Sr2IrO4 (I4/mmm) by BEEF-vdW => V/N 14 Å3/atom [observed: Sr2IrO4 (I41/acd): volume 13.89 Å³/atom (diffraction)]
monoclinic SnSr2O2S2 (C2/m) by r2SCAN meta-GGA => V/N 20 Å3/atom
tetragonal Ga2PdNiZr8 (P422) by DFT (PBEsol) => V/N 19 Å3/atom
trigonal AlGaAs2 (P3m1) by HSE06 hybrid DFT => V/N 23 Å3/atom
monoclinic Bi2SrO4 (C2/m), (100) biaxial strain, ε = -2% by HSE06+D3 => V/N 18 Å3/atom
C14H12N2S4 (P-1), at 2 GPa by MACE-MPA-0+D3(BJ) (machine-learned potential) => V/N 10 Å3/atom
trigonal MoRb2F6 (P-3m1) by r2SCAN meta-GGA => V/N 16 Å3/atom
D0a Ni3Mo, (010) biaxial strain, ε = -2.4% by PET-OMat-S (machine-learned potential) => V/N 12 Å3/atom [observed: unstrained Ni3Mo (Pmmn): volume 11.90 Å³/atom (diffraction)]